r2SCAN+D3(BJ) predicts that C4N5S3 in P-1 (+2% biaxial strain in the (100) plane, other dimensions held) has a computed band gap E_g of 0.00 eV.
DFT (LDA) predicts that Mo1 Si4 Ta2 Ti1 in Pmm2, #25 has a mean density of states in a window of roughly ±0.2 eV centred on E_F of 0.422 states/eV per atom.
DFT-PBEsol gives MnBPb in P21/m (spins 90° spiral) a magnetic moment of 0.00 μB per atom.
DFT-r2SCAN predicts that Ca2 O3 Ta1 in Immm, #71 (pressure: 4 GPa) has a maximum first-shell bond length around calcium of 2.351 Å and a change in cell volume of -2.284 %.
DFT-PBEsol gives Ag1 Au1 S4 Si1 Zn1 in I-4, #82 (+2% (001) biaxial strain) a volume per atom of 20.4 A^3/atom.
PBEsol+DMFT gives Ni1 Pt2 Rh21 in Immm, #71 a computed band gap E_g of 0.00 eV.
HSE06+D3 gives Al1 In1 Se3 in Cmc2_1, #36 (-1.5% (010) biaxial strain) a computed direct gap E_g,dir of 2.248 eV, a strain energy per atom of 4.470 meV/atom and an average of the two in-plane principal stresses (tension taken as positive) of -1.805 GPa.
PBEsol+SOC gives Fe1 La1 O3 in R-3c, #167 (↑↓↑↓ spin order) a mean density of states in a window of roughly ±0.4 eV centred on E_F of 0.911 states/eV per atom, a maximum absolute site-resolved orbital moment m_orb of 0.106 μ_B and an energy referenced to the calculation started from parallel spins of 372.6 meV per Fe atom.
SevenNet-0 (machine-learned potential) predicts that MoGa in I41/amd has a volume per atom of 15.9 A^3/atom.
DFT-PBEsol gives Hf4 Se1 in Pm-3m, #221 an E_form of 0.04 eV/atom.
rev-vdW-DF2 gives Al2 B4 N5 P1 in P3m1, #156 an a-axis lattice constant of 2.604 Å, a unit cell dimension c of 23.68 Å, a volumetric mass density of 2.367 g/cm³ and an average nearest-neighbor distance of 1.721 Å.
As measured, K2 Mo1 O4 (C2/m) has a volume of 18.21 Å³/atom (diffraction). DFT-PBEsol gives K2 Mo1 O4 in Fd-3m, #227 a volume per atom of 17.2 A^3/atom.
PET-OMAD-S (machine-learned potential) predicts that Lu1 Tl6 Y1 in P4/mmm, #123 has a volume per atom of 25.4 A^3/atom.
GFN1-xTB (tight binding) gives C3 Ge3 Si4 in Cm, #8 (+1.5% biaxial (100) strain at constant perpendicular cell length) a strain energy per atom of 5.616 meV/atom and an average of the two in-plane principal stresses (tension taken as positive) of 3.815 GPa.
MACE-MPA-0 (machine-learned potential) predicts that In3Ga3PAs5 in R3 (+1% uniaxial strain along [0001]) has a volume per atom of 26.5 A^3/atom.
rSCAN gives Ba4 O8 Ru1 Ti1 in Cmmm, #65 a computed band gap E_g of 0.23 eV.